Computed values

We ran r2SCAN meta-GGA on Hg₃Zn₄Te₇ (R3m) (-3% (0001) biaxial strain) and found that its energy relative to the unstrained structure is 15.77 meV atom⁻¹ and its average in-plane normal stress (+ tensile, − compressive) is -2.724 GPa. We ran SevenNet-0 (machine-learned potential) on ZrWO₄ (I4₁/amd) and found that its lowest zone-centre optic mode frequency (negative when imaginary) is 46.54 cm^-1. When Sn5Ge10Pb (P3m1) is calculated with SCAN, the calculated E_g is 0.00 eV. We ran r2SCAN meta-GGA on LaAuSe2 (Pc) and found that its crystal density is 6.485 g/cm3, its average nearest-neighbour interatomic distance is 2.689 Å, its a is 4.628 Å, its lattice parameter c is 7.396 Å, its angle β between the conventional lattice vectors a and c is 128.0 ° and its mean first-shell distance at the Se site is 2.810 Å. We ran r²SCAN+rVV10 on CoPd₄In (Cmmm) (lattice fixed to that of AuPd₄In) and found that its net magnetic moment μ is 0.42 μ_B/atom. When germanium carbide (P3m1) (under 4 GPa) is calculated with LMBJ, the calculated smallest valence-to-conduction band gap at the same k-point is 4.108 eV. When YbNi₂Ge₂ (I4/mmm) ([001] axis strained uniaxially by +1.5%) is calculated with r2SCAN meta-GGA, the a is 3.994 Å, the lattice parameter c is 9.979 Å, the crystal density is 9.091 g/cm3, the average nearest-neighbour interatomic distance is 2.486 Å, the distance from nickel to the closest atom in its first coordination shell is 2.332 Å and the distance from nickel to the furthest atom in its first coordination sphere is 2.332 Å. Experimentally, unstrained YbNi2Ge2 (tetragonal ThCr2Si2-type, I4/mmm) has a = 4.001, c = 9.733 Å. We ran PET-OMat-S+D3(BJ) (machine-learned potential) on HgCoC₄N₄Se₄ (I-4) (+0.8% (001) biaxial strain) (remark: doubtful: it relaxed to a cell whose proportions differ from the given one's by over 8%) and found that its energy relative to the unstrained structure is 0.165 meV atom⁻¹ and its average in-plane normal stress (+ tensile, − compressive) is 0.156 GPa.